Calculated properties

Q: What does HSE06 give for ordered Hg0.5Cd0.5Te in I-42d?
A: The computed band gap is 0.70 eV.

Q: What does HSE06 give for TlInS2-III?
A: The computed band gap is 0.97 eV.
Experiment gives TlInS2 (monoclinic layered, C2/c) a band gap of 2.23 eV (300 K, optical measurements).

Task: estimate the HSE06 result for ZnNi2S4 in Fd-3m.
Answer: computed band gap 0.00 eV

Q: What does DD-r²SCANH with spin-orbit coupling give for K2Cd2O3 in P21/c?
A: The computed band gap is 2.77 eV.

Task: estimate the r²SCAN+rVV10 result for hexagonal BaTiO3.
Answer: computed band gap 2.23 eV
Measurements on BaTiO3 (P4mm) find a band gap of 3.3 eV (n-type).

Q: What does HSE06 give for Pb4GeTe5 in R-3m?
A: The computed band gap is 0.97 eV.

Q: What does HSE06 give for Bi8CuSi7O28 in P1?
A: The computed band gap is 0.62 eV.

Task: estimate the HSE06 result for Pr3TaO4I6 in P63/m (remark: 4f levels left out).
Answer: computed band gap 2.72 eV

Q: What does G0W0 with spin-orbit coupling give for Cd3InSbTe3 in R3m?
A: The computed band gap is 0.87 eV.

Task: estimate the r2SCAN result for NiP in Pbca.
Answer: computed band gap 0.00 eV

Q: What does r2SCAN give for Fe2Pt3Al in C2/m?
A: The computed band gap is 0.00 eV.

Task: estimate the DD-RSH-CAM with spin-orbit coupling result for Y6WO12 in R-3.
Answer: computed band gap 5.71 eV